Simulation summary

Within rVV10, triclinic C4H6N4O3Se2 in P-1 is found to have a formation energy per atom of -0.1 eV per atom.

Zn2Pd3Pt3 in Pmmm was studied in HSE, where its formation energy per atom equals -0.4 eV per atom.

monoclinic CaO4 in C2/c was studied in SevenNet-l3i5 (machine-learned potential) (remark: doubtful: it relaxed to a cell whose proportions differ from the given one's by over 8%), where its formation energy per atom equals -1.1 eV per atom.

triclinic Au8In2Bi in P-1 was studied in GGA-PBEsol, where its formation energy per atom equals -0.1 eV per atom.

Within r²SCAN, trigonal Na2TiN2 in P-3m1 is found to have a formation energy per atom of -0.7 eV per atom.

Within r²SCAN, Cu2TlSe2 in I4/mmm is found to have a formation energy per atom of -0.3 eV per atom. Measurements on it find a formation enthalpy of -118.6 kJ/mol (298 K, EMF of cells with a Cu+ solid electrolyte).

Within GGA-PBEsol, tetragonal Cu3CoPtNi in P4mm is found to have a formation energy per atom of 0.1 eV per atom.

Within PET-OMAD-S (machine-learned potential), trigonal PbCdSnS3 in P3m1 is found to have a formation energy per atom of -0.5 eV per atom.

Within GGA-PBEsol, orthorhombic Ca8Zn6CdGa in Cmmm is found to have a formation energy per atom of -0.2 eV per atom.

Within LAK, orthorhombic Rb2PbSe2 in Ibam (remark: doubtful: it includes the strain energy of another functional's geometry) is found to have a formation energy per atom of -1.0 eV per atom.

Within r²SCAN, hexagonal YNi2Cd in P63/mmc is found to have a formation energy per atom of -0.3 eV per atom.

rhombohedral In4Te2SeS in R3m was studied in HSE06+D3(BJ), where its formation energy per atom equals -0.5 eV per atom.

Within N12, Zr2V2C3 in C2/m (remark: doubtful: it includes the strain energy of another functional's geometry) is found to have a formation energy per atom of -0.7 eV per atom.

trigonal LaPtAlO6 in P312 was studied in GGA-PBEsol, where its formation energy per atom equals -2.0 eV per atom.

orthorhombic La2OsFeSi4 in Amm2 was studied in GGA-PBEsol, where its formation energy per atom equals -0.7 eV per atom.

monoclinic Pb3Hg2S2Te3 in Cm was studied in r²SCAN (remark: doubtful: it includes the strain energy of another functional's geometry), where its formation energy per atom equals -0.3 eV per atom.

tetragonal CaMgTl2Al in I-4m2 was studied in r²SCAN, where its formation energy per atom equals -0.2 eV per atom.

Within GGA-PBEsol, Nb5In11 in P4mm is found to have a formation energy per atom of 0.1 eV per atom.

Within DFT-LDA, cubic Ca3HgO in Pm-3m is found to have a formation energy per atom of -1.6 eV per atom.

Within WC, SrPd5 in F-43m (remark: doubtful: it includes the strain energy of another functional's geometry) is found to have a formation energy per atom of -0.2 eV per atom.

hexagonal Sr2Zn2GeSn in P-6m2 was studied in SG4, where its formation energy per atom equals -0.5 eV per atom.

Within r2SCAN+D3(BJ), monoclinic ZrSeS4 in P2/m is found to have a formation energy per atom of -0.8 eV per atom.

Within r²SCAN, orthorhombic Ga2Al4P3Sb3 in Pmm2 is found to have a formation energy per atom of -0.4 eV per atom.

Within SevenNet-0 (machine-learned potential), NaLiCuF6 in P-31c is found to have a formation energy per atom of -1.9 eV per atom.

PdAgSb4 in P4/mmm was studied in HSE (remark: doubtful: it includes the strain energy of another functional's geometry), where its formation energy per atom equals -0.1 eV per atom.

tetragonal SrNiPdSn2 in P4/nmm was studied in PET-OMat-S (machine-learned potential), where its formation energy per atom equals -0.6 eV per atom.

TaTiPt2 in P4/mmm was studied in HSE (remark: doubtful: it includes the strain energy of another functional's geometry), where its formation energy per atom equals -0.7 eV per atom.

hexagonal ThBi in P63/mmc was studied in r2SCAN+SOC, where its formation energy per atom equals -0.7 eV per atom.

orthorhombic CuAgF2 in Pmma was studied in GGA-PBEsol, where its formation energy per atom equals -0.8 eV per atom.

Within TPSS, trigonal Hg3SSe2 in P3m1 (remark: doubtful: it includes the strain energy of another functional's geometry) is found to have a formation energy per atom of -0.1 eV per atom.

Within DFT-LDA, Ag8In3Sb in R3m (remark: doubtful: it includes the strain energy of another functional's geometry) is found to have a formation energy per atom of 0.1 eV per atom.

Within r2SCAN+rVV10, rhombohedral BeMg3S2Se2 in R3m (remark: doubtful: it includes the strain energy of another functional's geometry) is found to have a formation energy per atom of -1.3 eV per atom.